Calculations on O'3-sodium nickel oxide (space group C2/m) with vdW-DF2 yield an elastic stiffness coefficient c33 of 177 GPa, an elastic stiffness coefficient c44 of 59.1 GPa and an elastic stiffness coefficient c66 of 72.7 GPa. With revPBE, we obtain for Ba2SmInTe5 (space group Cmc21) a cell length a of 4.643 angstrom, a lattice parameter b of 21.020 angstrom and a length of lattice vector c of 14.480 angstrom. Measurements on it find a = 4.535, b = 20.151, c = 14.086 Å (153 K, diffraction, on the paper's own axes). With r2SCAN0, we obtain for potassium silver indium selenide (K2AgIn3Se6) (space group C2/c) a cell length a of 11.773 angstrom, a lattice parameter b of 11.748 angstrom, a length of lattice vector c of 21.325 angstrom and a crystallographic angle β of 98.19 deg. Calculations on C40 TaSi2 (space group P6422) with r2SCANh yield a volume per atom of 14.3 Å³/atom. Experimentally, TaSi2 (P6422) has a volume of 14.47 Å³/atom (diffraction). With rVV10, we obtain for α-manganese sulfide (space group Fm-3m) a formation energy of -0.53 eV/atom. In the lab, MnS (Fm-3m) shows a formation enthalpy of -213.8 kJ/mol (alabandite, 298.15 K). Calculations on α-bismuth niobate with PBE yield a calculated smallest direct gap of 3.13 eV. When BiNbO4 (P-1) is measured, the optical gap is 3.36 eV (at an unstated temperature, by diffuse reflectance, on a polycrystal). With r2SCAN+D3, we obtain for Cu2ZnSnSe4 (space group I-42m) (remark: without LO-TO splitting) a highest optical phonon frequency at Γ of 233 cm-1. When Cu2ZnSnSe4 (I-4) is measured, the highest zone-centre phonon is 236 cm⁻¹ (powder, Raman). Calculations on W18O49 (space group P2/m) with vdW-DF-cx yield a μ_spin(W) of 0.00 μB. With QSGW, we obtain for chalcopyrite lithium gallium telluride (space group I-42d) (structure relaxed with r2SCAN+rVV10) a calculated bandgap of 3.36 eV. In the lab, LiGaTe2 (I-42d) shows a band gap of 2.31 eV (chalcopyrite). With revPBE+D3, we obtain for EuIrGe3 (space group I4mm) a formation energy of -0.66 eV/atom. With PBE0, we obtain for sillenite bismuth silicon oxide an elastic stiffness coefficient c33 of 121 GPa, an elastic stiffness coefficient c44 of 17.2 GPa and an elastic stiffness coefficient c66 of 17.2 GPa. Experimentally, Bi12SiO20 (I23) has a C44 of 25 GPa (cubic, single crystal). Calculations on monoclinic sodium antimony disulfide (space group C2/c) (at the r²SCAN equilibrium geometry) with HISS yield a calculated smallest direct gap of 1.79 eV. In experiments on NaSbS2 (alloy, Fm-3m), the smallest direct gap is 2.0 eV (film, optical absorption). With optB86b-vdW, we obtain for ZnSO4·7H2O (space group P212121) an elastic stiffness coefficient c33 of 36.7 GPa, an elastic stiffness coefficient c44 of 12.1 GPa and an elastic stiffness coefficient c66 of 19.3 GPa. With RPBE, we obtain for Ba2V2Te2O11 (space group P21/m) a volume per atom of 18.4 Å³/atom. When Ba2V2Te2O11 (P21/m) is measured, the volume is 16.18 Å³/atom (293 K, diffraction). With revPBE+D3, we obtain for YCu2 (space group Imma) a volume per atom of 16.8 Å³/atom. Measurements on YCu2 (Imma) find a volume of 18.07 Å³/atom (diffraction). Calculations on ErVO4 (space group I41/amd) with r2SCAN yield a volume per atom of 12.9 Å³/atom. When it is measured, the volume is 13.17 Å³/atom (diffraction). Calculations on NaInO2 (space group R-3m) (on the r2SCAN structure) with DD-r2SCANH with spin-orbit coupling yield a calculated bandgap of 4.94 eV. When it is measured, the band gap is 3.9 eV (rhombohedral delafossite, powder, diffuse reflectance spectroscopy). With r2SCANh, we obtain for CaMg2 (space group P63/mmc) a cell length a of 6.200 angstrom and a length of lattice vector c of 10.228 angstrom. When it is measured, a = 6.232, c = 10.12 Å (MgZn2 type (C14)). With optB88-vdW, we obtain for tetragonal FeTe (space group P4/nmm) a μ_spin(Fe) of 2.32 μB. When it is measured, the ordered moment is 2 μB (for Fe). With r2SCAN0, we obtain for half-Heusler DyNiSb a volume per atom of 20.7 Å³/atom. Measurements on DyNiSb (F-43m) find a volume of 20.92 Å³/atom (diffraction). Calculations on chromium aluminum carbide MAX phase (space group P63/mmc) with vdW-DF3-opt2 yield a μ_spin(Cr) of 0.40 μB and a μ_spin(C) of 0.01 μB. With BLYP, we obtain for rutile zinc fluoride (space group P42/mnm) a cell length a of 4.842 angstrom and a length of lattice vector c of 3.198 angstrom. Experiment gives it a = 4.703, c = 3.134 Å (296 K). Calculations on scheelite-type strontium molybdate with HSE06 (remark: the highest of several in any direction) yield a zone-center LO phonon frequency of 942 cm-1. Calculations on tephroite (manganese orthosilicate) with r2SCAN (remark: in its own antiferromagnetic order) yield a magnetization M of 0.00 Bohr magnetons per atom. With r2SCAN+U, we obtain for Cr2O3 (space group R-3c) a formation energy of -2.38 eV/atom. Measurements on Cr2O3 (R-3c) find a formation enthalpy of -1141 kJ/mol, or -2.365 eV/atom (trigonal). With r2SCANh, we obtain for corundum-type Mg4Ta2O9 (at the r²SCAN equilibrium geometry) a calculated smallest direct gap of 5.73 eV. With G0W0 and the Wannier-Mott model, for the lowest exciton, which may be dark or indirect, we obtain for rhombohedral CsGeBr3 (space group R3m) (on the r2SCAN+rVV10 structure) (remark: with the binding by the Wannier–Mott model) a calculated optical bandgap of 2.16 eV. Calculations on C15 cerium dialuminide with PBEsol yield a μ_spin(Ce) of 0.65 μB. Measurements on it find an ordered moment of 0.63 μB (for Ce, average ordered moment, modulated structure). With BLYP, we obtain for δ-titanium hydride a cell length a of 4.473 angstrom. In the lab, it shows a = 4.454 Å (CaF2 type). With PBEsol, we obtain for alpha-tin selenide a cell length a of 11.414 angstrom, a lattice parameter b of 4.150 angstrom and a length of lattice vector c of 4.372 angstrom. As measured, SnSe (Pnma) has a = 11.48 Å (orthorhombic Pnma, Pnma setting, powder X-ray diffraction, on the paper's own axes). With PBE0, we obtain for Ca2CuO3 (dicalcium cuprate) (space group Immm) a bulk modulus B_0 of 123 GPa. With revPBE+D3, we obtain for Yb2Ti2O7 (space group Fd-3m) a rigidity modulus μ of the isotropic aggregate of 96.7 GPa, an isotropic modulus of elasticity E of 246 GPa, a polycrystalline Poisson's ratio ν of 0.270, an elastic stiffness coefficient c11 of 319 GPa, an elastic stiffness coefficient c12 of 108 GPa and an elastic stiffness coefficient c13 of 108 GPa.